GGA-PBEsol gives Ga substituting for Si in Ti5Si3 (P63/mcm) (1 in 12) a D(E) averaged from about 0.4 eV below to about 0.4 eV above E<sub>F</sub> of 0.688 states/eV per atom.

DFT-LDA predicts that C substituting for Si (site 1 of 2) in Ge3Si (P3m1) (1 in 8) has a theoretical HOMO-LUMO gap of 0.000 eV.

optB86b-vdW predicts that a 2D form of orthorhombic GeS (4 layers) has a CBM depth below vacuum of 3.76 eV. In the lab, GeS (Pnma) shows an electron affinity of 4.11 eV (photoemission ionisation energy minus band gap).

GGA-PBE predicts that a neutral missing Mo atom in Mo<sub>2</sub>RuIrO<sub>8</sub> (Cmmm) (24-atom cell) has an average outward displacement of the defect's nearest neighbors of 0.145 Å and a maximum atomic displacement in the host lattice of 0.368 Å.

GGA-PBE predicts that the (100) MgTaNbO<sub>6</sub> surface (P4<sub>2</sub>nm) (4.8 Å film) has an ionization energy of 8.00 eV.

GLLB-SC gives W2SSe3 (P2/m) a hole effective mass (harmonic mean over directions) of 0.826 mₑ.

DFT-LDA gives the (100) Ca<sub>2</sub>CuO<sub>2</sub>Cl<sub>2</sub> surface (I4/mmm) (7.6 Å film) a vacuum work function of 5.26 eV.

PBE+D3(BJ) gives a 2D form of WSSe (P-3m1) (1 layer) (remark: doubtful) an ionization energy of 5.73 eV.